We ran r2SCAN on Be18Al2SiC11 in P3m1 and found that its energy of formation is -0.26 eV/atom.
We ran r2SCAN on Ce2MgGe2 in P4/mbm (remark: the magnetic order is undecided) and found that its largest atomic moment is 0.96 μB, its magnetisation is 0.20 T, its size of the spin polarisation at Fermi level is 39 % and its lead of parallel spins over the best other order is 2 meV per magnetic atom.
When Cs2 N1 O2 Ta1 in Cmcm is calculated with HSE06, the calculated band gap is 3.70 eV.
We ran an independent-particle absorption spectrum (r2SCAN, shifted to HSE06's gap) on barium metatantalate in P-31m (gap: HSE06, wavelength: 589, thickness: 500) and found that its calculated height of the onset of absorption above the band gap is 0.26 eV, its spread of the onset of absorption between polarisations is 0.04 eV, its absorption coefficient at 589 nm is 0.00 per μm, its limiting solar efficiency of a film 500 nm thick is 0.0 %, its refractive index at 589 nm is 1.95 and its birefringence at 589 nm is 0.066.
When Ni1 Pt3 in C2/m is calculated with PBEsol, the largest atomic moment is 0.61 μB, the magnetisation is 0.26 T, the size of the spin polarisation at Fermi level is 23 % and the lead of parallel spins over the best other order is 14 meV per magnetic atom.
When AlZrO2N in P3m1 is calculated with rev-vdW-DF2, the energy of formation is -2.54 eV/atom.
When H6 V2 Zr1 in I41md is calculated with r2SCAN, the volume is 6.9 Å³/atom.
When Ru2MnIn in Fm-3m is calculated with r2SCAN, the net moment is 0.00 μB/atom.
When Bi6 Br8 Mg3 Te2 in P-1 (element: Bi) is calculated with r2SCAN, initial state alone, the mean initial-state estimate of the Bi 4f7/2 binding energy is 156.78 eV and the range of the initial-state estimates of Bi 4f7/2 over the sites is 0.07 eV.
When SbCl3F2 in P63/mmc is calculated with r2SCAN+D4, the calculated band gap is 3.25 eV.
We ran r2SCAN+U on Co1 F3 Na1 in P21/c and found that its volume is 11.7 Å³/atom. Measurements on Co1 F3 Na1 (Pnma) find a volume of 11.83 Å³/atom (293 K, diffraction).
When Ac1 Ba1 Hf1 O6 Sc1 in P21 is calculated with r2SCAN, the volume is 14.2 Å³/atom.
When gamma-MnS in P63mc is calculated with r2SCAN, the largest atomic moment is 4.14 μB, the magnetisation is 0.00 T and the lead of parallel spins over the best other order is -174 meV per magnetic atom. As measured, it has an ordered moment of 5 μB (wurtzite, for Mn).
When Cr1 Cs1 F6 V1 in Imma is calculated with r2SCAN, the energy of formation is -3.16 eV/atom.
When Cd1 N3 O6 Tl1 in R3 is calculated with HSE06, the calculated least direct gap is 3.89 eV.
We ran PBE on Co3 Fe4 Mn2 Sn1 in R3m and found that its energy of formation is 0.01 eV/atom.
When chromium(III) nitride in P21/m is calculated with r2SCAN, the volume is 10.8 Å³/atom. Measurements on CrN (Fm-3m) find a volume of 8.92 Å³/atom (diffraction).
When Ho1 Li1 Pt1 Sn1 in F-43m is calculated with PBE, the volume is 18.9 Å³/atom.
When ordered Mg0.5Zn0.5Po in P-4m2 is calculated with r2SCAN, the electronic permittivity by r2SCAN is 8.38.
We ran r2SCAN on B2 Be1 Mn2 in I41/amd and found that its energy of formation is -0.34 eV/atom.
We ran r2SCAN on CsTc3Sb5 in P6/mmm and found that its shear modulus is 13 GPa and its Young's modulus is 34 GPa.
We ran r2SCAN+rVV10 on Cu3 I2 O4 Sr2 in I4/mmm and found that its volume is 19.7 Å³/atom.
When Ca1 Cu2 Si2 in I4/mmm is calculated with PBE, the net moment is 0.00 μB/atom.
When Li3 Mn1 N2 in Ibam is calculated with r2SCAN, the density is 2.93 g/cm³ and the cohesive energy is 3.43 eV/atom. As measured, Li3 Mn1 N2 (cubic, CaF2-type superstructure) has a density of 3.07 g/cm³ (X-ray diffraction).